Calculated properties

compound & space group & system & functional & remark & result & measured \\
\hline
CoNiCu3 & Imm2 & - & DFT (r2SCAN) & - & formation energy per atom 0.1 eV atom⁻¹ & - \\
GdBi$_{2}$O$_{4}$Cl & P4/mmm & -1% biaxial strain in the (001) plane & hybrid DFT (HSE06) & - & computed electronic band gap 2.5 eV & unstrained GdBi2O4Cl (P4/mmm): band gap = 2.34 eV (powder, diffuse reflectance) \\
Au$_{2}$AgSn & P4/mmm & - & hybrid DFT (HSE06) & without LO-TO splitting & ω$_{max}$(Γ) 135 1/cm & - \\
Ca6SO2F6 & P-31m & - & HSE06+D3(BJ) & - & computed electronic band gap 6.0 eV & - \\
Cs2RhCl5 & P4/mmm & - & revTPSS & doubtful: it includes the strain energy of another functional's geometry & formation energy per atom -1.3 eV atom⁻¹ & - \\
C$_{4}$Br$_{6}$ & R$\bar{3}$m & at 4.5 GPa & DFT-LDA & - & m$_{e}$* 1.03 m₀ & - \\
InAl$_{3}$P$_{3}$Sb & Pmm2 & +1% uniaxial strain along [001] & DFT (r2SCAN) & - & m$_{e}$* 0.30 m₀ & - \\
α-quartz SiO$_{2}$ & - & +1.2% shear strain between [11-20] and [0001] & hybrid DFT (HSE06) & - & E$_{onset}$ (α = 10 μm⁻¹) 9.630 eV; power reflection coefficient at 589 nm 3.709 %; index of refraction n for 589 nm light 1.477; k at 589 nm 0.000; index of refraction n for 193 nm light 1.562; k at 193 nm 0.000 & unstrained SiO2 (α-quartz, P3121): refractive index = 1.5442 (at 589.2 nm) \\
TiCoCuNi & F$\bar{4}$3m & - & hybrid DFT (HSE06) & doubtful: the cell is unstable against strain in DFT & c$_{11}$ 110.8 GPa; c$_{12}$ 227.5 GPa; c$_{44}$ 100.3 GPa & - \\
TiVCr$_{2}$N$_{4}$ & Pmmm & at 2 GPa & DFT (r2SCAN) & - & a-axis length 2.954 Å; b lattice parameter 4.187 Å; unit cell dimension c 5.913 Å; mass per unit volume 5.875 g/cm³; avg. NN distance r$_{NN}$ 2.085 Å; d$_{min}$(N–first shell) 2.077 Å & - \\
La$_{3}$SnO$_{2}$ & I4/mmm & - & SOGGA11 & - & formation energy per atom -2.0 eV atom⁻¹ & - \\
MnP-type PdSi & - & at 3 GPa & hybrid DFT (HSE06) & - & density of states within about 0.2 eV of the Fermi energy 0.188 states/eV per atom & - \\
TiPdNiAl & P-6m2 & +1% biaxial strain in the (10-10) plane & EAM (force field) & - & average volume per atom 16 Å³ per atom & - \\
Sr$_{2}$Ge$_{3}$O$_{8}$ & C2/m & - & hybrid DFT (HSE06) & doubtful & harmonic average of the effective mass of holes over crystal directions 2.757 m₀ & - \\
fergusonite LuNbO$_{4}$ & C2/c & +1.5% biaxial strain in the (001) plane & MACE-MPA-0 (machine-learned potential) & - & average volume per atom 12 Å³ per atom & - \\
ordered RhAl$_{0.625}$Ga$_{0.375}$ & R3 & - & DFT (PBEsol) & - & polycrystalline shear modulus in the Voigt-Reuss-Hill approximation 82.50 GPa; E$_{VRH}$ 217.0 GPa; E$_{rel}$ (reference: P1 ordering, 58% unlike pairs) -0.430 meV/atom; Hill-averaged Poisson ratio 0.315; longitudinal wave velocity of the polycrystalline aggregate 5.883 km/s; polycrystalline transverse sound velocity 3.056 km/s & - \\
CaMoO$_{4}$ & P4/nbm & - & DFT (r2SCAN) & - & average volume per atom 13 Å³ per atom & CaMoO4 (I41/a): volume = 12.99 Å³/atom (298 K, diffraction) \\
BiNO$_{2}$F$_{6}$ & Cmmm & - & rev-vdW-DF2 & - & formation energy per atom -1.4 eV atom⁻¹ & - \\
TiAgCo$_{2}$ & P4/mmm & - & LAK & doubtful: it includes the strain energy of another functional's geometry & formation energy per atom 0.3 eV atom⁻¹ & - \\
Au$_{4}$Ag$_{4}$Si & I4/mmm & - & DFT (PBEsol) & - & formation energy per atom 0.0 eV atom⁻¹ & - \\
C$_{14}$H$_{8}$Se$_{2}$ & Pbca & at 1 GPa & r²SCAN+D3(BJ) & - & computed minimum direct band gap 2.547 eV & - \\
TaMo$_{2}$B$_{2}$ & P4/mbm & +2.4% biaxial strain in the (001) plane & hybrid DFT (HSE06) & - & density of states within about 0.2 eV of the Fermi energy 0.430 states/eV per atom; strain energy per atom 26.26 meV/atom; average in-plane stress (σ$_{xx}$ + σ$_{yy}$)/2 (tensile > 0) 14.58 GPa & - \\
WMoCo$_{8}$Al$_{2}$ & P3m1 & - & DFT (r2SCAN) & doubtful & formation energy per atom -0.1 eV atom⁻¹ & - \\
As$_{2}$S$_{5}$ & C2/m & - & r²SCAN+D3(BJ) & doubtful: it includes the strain energy of another functional's geometry & formation energy per atom -0.1 eV atom⁻¹ & As2S5 (phase not stated): formation enthalpy = -146 kJ/mol (298 K) \\